Simulation summary

- NiTi$_3$ (space group P4/mmm): DFT-r2SCAN (remark: without LO-TO splitting) ω$_{max}$(Γ) 283 1/cm
- GaAl3P2Bi2 (space group R3m): SG4 (remark: without LO-TO splitting) ω$_{max}$(Γ) 417 1/cm
- L21 InPd$_2$Gd: DFT-PBEsol (remark: without LO-TO splitting) ω$_{max}$(Γ) 139 1/cm
- AlHg$_2$AgTe$_4$ (space group I$\bar{4}$2m): DFT-PBEsol (remark: without LO-TO splitting) ω$_{max}$(Γ) 293 1/cm
- Rb2LiIrCl6 (space group I4/m): PET-MAD-S 1.6 (machine-learned potential) (remark: doubtful; without LO-TO splitting) ω$_{max}$(Γ) 340 1/cm
- CaBaSe$_2$ (space group P6$_3$/mmc), on the lattice of BaCaS2: HISS (remark: without LO-TO splitting) ω$_{max}$(Γ) 280 1/cm
- T′-CuLa$_2$O$_4$, +1% biaxial strain in the (110) plane: PET-MAD-S 1.6 (machine-learned potential) (remark: without LO-TO splitting) ω$_{max}$(Γ) 478 1/cm [measured: unstrained CuLa2O4 (Cmce): highest zone-centre phonon 684 cm⁻¹ (10 K, infrared reflectance with Kramers-Kronig analysis)]
- Zr$_3$S$_4$Te$_2$ (space group P$\bar{3}$m1), at 6 GPa: DFT (LDA) (remark: without LO-TO splitting) ω$_{max}$(Γ) 361 1/cm
- HfSn2S5Se (space group P3m1), on the lattice of HfTi2S5Se: r2SCAN+D3(BJ) (remark: without LO-TO splitting) ω$_{max}$(Γ) 394 1/cm
- RbCs$_3$As$_4$H$_4$ (space group P1), at 3 GPa: DFT-HSE06 (remark: without LO-TO splitting) ω$_{max}$(Γ) 2041 1/cm
- GeSnS$_3$Te (space group P3m1), -0.5% biaxial strain in the (0001) plane: rVV10 (remark: without LO-TO splitting) ω$_{max}$(Γ) 317 1/cm
- AlCuMg$_4$ (space group I422): PET-OMat-S (machine-learned potential) (remark: without LO-TO splitting) ω$_{max}$(Γ) 314 1/cm
- Ru$_3$Cu$_3$NbTa (space group P4mm), on the lattice of TaNbCu3Al3: PET-OMAD-S (machine-learned potential) (remark: without LO-TO splitting) ω$_{max}$(Γ) 210 1/cm
- ZnGa2SnO6 (space group P-3m1): PET-MAD-S 1.6+D3(BJ) (machine-learned potential) (remark: without LO-TO splitting) ω$_{max}$(Γ) 760 1/cm
- SbSBr (space group C2/m), at 8 GPa: DFT (LDA) (remark: without LO-TO splitting) ω$_{max}$(Γ) 338 1/cm
- AlIn$_2$ScN$_4$ (space group R$\bar{3}$m): DFT-PBEsol (remark: without LO-TO splitting) ω$_{max}$(Γ) 635 1/cm